Compound & Symmetry & System & experiment & Functional & Remark & Electron affinity [eV] \\
\hline
MoSeTe & Pmn2$_{1}$, orthorhombic & freestanding sheet, layer count 4 & - & r2SCAN meta-GGA & doubtful & 4.98 \\
ordered AlP$_{0.5}$As$_{0.5}$(11-20) & R3m, rhombohedral & 5.9 Å thick & - & r2SCAN meta-GGA & - & 5.02 \\
antimony trisulfide & - & freestanding sheet & - & SCAN & - & 4.27 \\
WS2 & P63/mmc & sheet, 1 layer & WS2 (R3m): electron affinity = 3.62 eV (film, 1 layer, inverse photoemission with UPS) & DFT (PBE) & - & 3.77 \\
Bi2Te2Se & R-3m & sheet, 2 layers & - & DFT-LDA & - & 4.92 \\
strontium iodide(100) & Pnma, orthorhombic & 6.3 Å thick & - & PBE+D3 & - & 2.42 \\
MgZnO2 & R-3m & (11-20) surface, 7.5 Å film & - & HSEsol & - & 3.55 \\
indium arsenide(001) & Pa-3, cubic & 7.4 Å thick & InAs (F-43m): electron affinity = 4.9 eV (300 K) & DFT (PBEsol) & doubtful: the cells may differ in a second way, such as a distortion that only some of them made, so their differences needn't come from the stated change & 4.01 \\
corundum-type gallium oxide(0001) & - & 6.8 Å thick & Ga2O3 (β): electron affinity = 4 eV (bulk) & PW91 & - & 4.29 \\
WSSe & - & point defect $\mathrm{P_{S}}$ in a sheet, site fraction 1/12 & - & PBE0@PBE & doubtful & 5.10 \\
MgZr$_{2}$O$_{5}$(001) & Cmcm, orthorhombic & 15.6 Å thick & - & DFT (PBEsol) & - & 1.53 \\
wurtzite Si$_{0.5}$Ge$_{0.5}$(10-10) & - & 10.2 Å thick hydrogen-passivated film & - & HSE06@PBE & - & 3.30 \\
Ag2O3 & Fdd2 & (010) surface, 12.8 Å film & - & DFT (PBE) & - & 6.66 \\
SnGeSi$_{4}$(010) & Imm2, orthorhombic & 18.0 Å thick hydrogen-passivated film & - & WC & - & 3.76 \\
Hf2ZrTiS8 & P2/m & sheet, 2 layers & - & r2SCAN+D3(BJ) & - & 5.63 \\
2H-copper gallium oxide(10-10) & - & 7.6 Å thick & - & DFT (PBEsol) & - & 4.21 \\
Na3SbS4 & I-43m & (001) surface, 10.7 Å film & - & DFT (PBEsol) & - & 4.18 \\
akimotoite (magnesium metasilicate) & - & (10-11) slab, 7.8 Å thick & - & DFT (PBE) & - & 2.08 \\
CdCl2-type cadmium bromide & R-3m, rhombohedral & freestanding sheet, layer count 3 & - & r2SCAN+D3(BJ) & - & 3.93 \\
Li$_{2}$HOI(001) & Pnma, orthorhombic & 9.7 Å thick & - & r2SCAN meta-GGA & - & 1.63 \\
PtSeTe & P3m1 & (11-20) surface, 3.9 Å film & - & DFT (PBE) & - & 4.05 \\
bismuth selenide(010) & Pnma, orthorhombic & 4.1 Å thick & - & DFT-LDA & - & 4.55 \\
TiO2 & - & (001) film, about 9 Å thick & - & DFT (PBE) & - & 3.78 \\
gallium selenide & - & freestanding sheet & - & DFT-LDA & - & 3.87 \\
ordered YSc$_{0.5}$Al$_{0.5}$N$_{2}$(11-20) & R3m, rhombohedral & 6.6 Å thick & - & DFT (PBE) & - & 2.00 \\
GeSiN$_{2}$O(001) & P2$_{1}$, monoclinic & 19.2 Å thick & - & WC & - & 3.61 \\
Hf$_{2}$ZrSe$_{5}$Te & - & freestanding sheet & - & DFT (PBE) & - & 4.95 \\
Ag$_{2}$GeS$_{3}$(100) & Cmc2$_{1}$, orthorhombic & 17.5 Å thick & - & HSE06@PBE & - & 4.41 \\
Ge$_{2}$NBr & Pmn2$_{1}$, orthorhombic & freestanding sheet, layer count 2 & - & DFT-LDA & - & 4.76 \\
Cr$_{2}$SOBr$_{2}$ & - & freestanding sheet & - & r2SCAN meta-GGA & doubtful & 5.30 \\
ordered Sc$_{0.6}$Al$_{0.4}$N(001) & Immm, orthorhombic & 7.6 Å thick & - & SCAN & - & 2.58 \\
bismuth arsenide(11-20) & R3m, rhombohedral & 16.7 Å thick & - & DFT (PBEsol) & - & 4.47 \\